Task: estimate the HSE06 result for Si2O(BO3)2 (Cm).
Answer: calculated minimum vertical gap between the valence and conduction bands 7.71 eV

Q: What does HSE06 give for Ga<sub>2</sub>Si<sub>3</sub>O<sub>9</sub> (P-1)?
A: The calculated minimum vertical gap between the valence and conduction bands is 5.80 eV.

Task: estimate the r²SCANh result for monoclinic lithium calcium erbium oxide LiCa3ErO5 (C2) (remark: 4f levels left out).
Answer: calculated minimum vertical gap between the valence and conduction bands 5.32 eV

Q: What does HSE06+D3 give for MgBeSiC<sub>2</sub> (P3m1)?
A: The calculated minimum vertical gap between the valence and conduction bands is 4.12 eV, the volumetric mass density is 3.12 g/cc and the energy above the convex hull of competing phases is 38 meV per atom.

Task: estimate the HSE06 result for CuSiB<sub>6</sub> (Cmce).
Answer: calculated minimum vertical gap between the valence and conduction bands 1.97 eV

Task: estimate the HSE06 result for Ba<sub>2</sub>WO<sub>2</sub>N<sub>2</sub> (P2<sub>1</sub>/c).
Answer: calculated minimum vertical gap between the valence and conduction bands 4.05 eV

In the lab, Tl3TaS4 (I-43m) shows a band gap of 2.7 eV (optical absorption edge).
Q: What does HSE06 give for Tl<sub>3</sub>TaS<sub>4</sub> (I-43m)?
A: The calculated minimum vertical gap between the valence and conduction bands is 3.37 eV.

Task: estimate the r²SCAN result for CeTe<sub>3</sub>O<sub>8</sub> (Ia-3).
Answer: calculated minimum vertical gap between the valence and conduction bands 2.18 eV

Q: What does HSE06 give for RbAc<sub>6</sub>P<sub>5</sub>Te<sub>2</sub> (R-3m)?
A: The calculated minimum vertical gap between the valence and conduction bands is 1.04 eV and the volumetric mass density is 6.46 g/cc.

Task: estimate the HSE06 result for W6TeBr3Cl7 (R32).
Answer: calculated minimum vertical gap between the valence and conduction bands 3.21 eV

Task: estimate the HSE06 result for Ca<sub>3</sub>SnO (R-3m).
Answer: calculated minimum vertical gap between the valence and conduction bands 1.02 eV, calculated E<sub>gap</sub> with SO coupling 0.95 eV, volumetric mass density 3.68 g/cc and energy above the convex hull of competing phases 13 meV per atom

In the lab, LaOF (phase not stated) shows a density of 6.02 g/cm³.
Q: What does HSE06 give for rhombohedral LaOF (R-3m)?
A: The calculated minimum vertical gap between the valence and conduction bands is 5.86 eV, the volumetric mass density is 6.06 g/cc and the energy above the convex hull of competing phases is -58 meV per atom.

Task: estimate the HSE06 result for Rb<sub>3</sub>Hg<sub>2</sub>F<sub>7</sub> (Cmcm).
Answer: calculated minimum vertical gap between the valence and conduction bands 3.13 eV

Q: What does r²SCAN+rVV10 give for 2H-AuAlO<sub>2</sub>?
A: The calculated minimum vertical gap between the valence and conduction bands is 2.09 eV.

Task: estimate the HSE06 result for Li<sub>2</sub>GdSiN<sub>3</sub> (C2/m).
Answer: calculated minimum vertical gap between the valence and conduction bands 3.35 eV and calculated E<sub>gap</sub> with SO coupling 3.13 eV

Q: What does HSE06+D3 give for orthorhombic Cu3NdSe2S (Pnma) (remark: 4f levels left out)?
A: The calculated minimum vertical gap between the valence and conduction bands is 1.64 eV.

Experiment gives LaTiO3 (Pnma) a band gap of 0.2 eV (orthorhombic perovskite, Mott gap).
Task: estimate the HSE06 result for orthorhombic LaTiO3 (Pnma).
Answer: calculated minimum vertical gap between the valence and conduction bands 1.84 eV

Q: What does r²SCAN give for ZnSCl<sub>2</sub> (P1)?
A: The calculated minimum vertical gap between the valence and conduction bands is 3.34 eV.

Task: estimate the HSE06 result for Sr<sub>2</sub>MgH<sub>2</sub>S<sub>2</sub> (I4/mmm).
Answer: calculated minimum vertical gap between the valence and conduction bands 3.97 eV, calculated E<sub>gap</sub> with SO coupling 3.72 eV, volumetric mass density 3.30 g/cc and energy above the convex hull of competing phases 30 meV per atom

Task: estimate the HSE06 result for HgCd<sub>2</sub>O<sub>2</sub>(OH)Cl (C2/m).
Answer: calculated minimum vertical gap between the valence and conduction bands 2.36 eV

Q: What does HSE06 give for SrLaGaO<sub>4</sub> (Cmcm)?
A: The calculated minimum vertical gap between the valence and conduction bands is 4.88 eV and the calculated E<sub>gap</sub> with SO coupling is 4.83 eV.

Q: What does HSE06 give for Cu<sub>2</sub>Ta<sub>4</sub>O<sub>11</sub> (C222<sub>1</sub>)?
A: The calculated minimum vertical gap between the valence and conduction bands is 2.97 eV, the calculated E<sub>gap</sub> with SO coupling is 2.55 eV, the volumetric mass density is 8.13 g/cc and the energy above the convex hull of competing phases is 23 meV per atom.

Task: estimate the r²SCAN+rVV10 result for KGaGeSe<sub>4</sub> (I-4).
Answer: calculated minimum vertical gap between the valence and conduction bands 2.21 eV

Q: What does HSE06 give for Lu2BiInS6 (C2/m)?
A: The calculated minimum vertical gap between the valence and conduction bands is 2.62 eV.